Simulation summary

MACE-MPA-0 (machine-learned potential) predicts that Mg3Zn2CdSe6 (space group P31m) (remark: without LO-TO splitting) has a top zone-centre optical mode of 266 cm^-1. MACE-MPA-0 (machine-learned potential) predicts that Ni$_{3}$Ag$_{3}$Ga$_{2}$ (space group Pmmm) (remark: without LO-TO splitting) has a top zone-centre optical mode of 208 cm^-1. PBE+D3(BJ) gives Ga$_{2}$Al$_{2}$Se$_{3}$S (space group P3m1) (remark: without LO-TO splitting) a top zone-centre optical mode of 468 cm^-1. MACE-MPA-0 (machine-learned potential) gives Pt2CuAl6 (space group I4/mmm) (+1.5% biaxial strain in the (001) plane, other dimensions held) (remark: without LO-TO splitting) a top zone-centre optical mode of 277 cm^-1. PBE+D3(BJ) gives antifluorite Mg2Ge (space group Fm-3m) (on the lattice of Mg2Si) (remark: without LO-TO splitting) a top zone-centre optical mode of 272 cm^-1. PET-OMat-S (machine-learned potential) predicts that CuFeSeTe (space group R3m) (remark: without LO-TO splitting) has a top zone-centre optical mode of 187 cm^-1. rigid-ion Morse (force field) predicts that cassiterite (SnO$_{2}$) (+2.4% biaxial strain in the (110) plane, other dimensions held) (remark: without LO-TO splitting) has a top zone-centre optical mode of 805 cm^-1. In experiments on unstrained SnO2 (P42/mnm), the highest zone-centre phonon is 781 cm⁻¹ (Raman). PET-MAD-S 1.6 (machine-learned potential) predicts that KTe$_{2}$Se$_{6}$ (space group R$\bar{3}$m) (remark: without LO-TO splitting) has a top zone-centre optical mode of 187 cm^-1. DFT (PBE) gives KNaLi2Se2 (space group P4mm) (+2% biaxial strain in the (001) plane) (remark: without LO-TO splitting) a top zone-centre optical mode of 366 cm^-1. SevenNet-0 (machine-learned potential) predicts that PbGeSe4 (space group Cmmm) (remark: without LO-TO splitting) has a top zone-centre optical mode of 205 cm^-1. PET-MAD-S 1.6 (machine-learned potential) gives LiPSe$_{2}$ (space group Cm) (remark: without LO-TO splitting) a top zone-centre optical mode of 401 cm^-1. DFT (PBE) gives PbMgSSe (space group Pmm2) (remark: without LO-TO splitting) a top zone-centre optical mode of 308 cm^-1.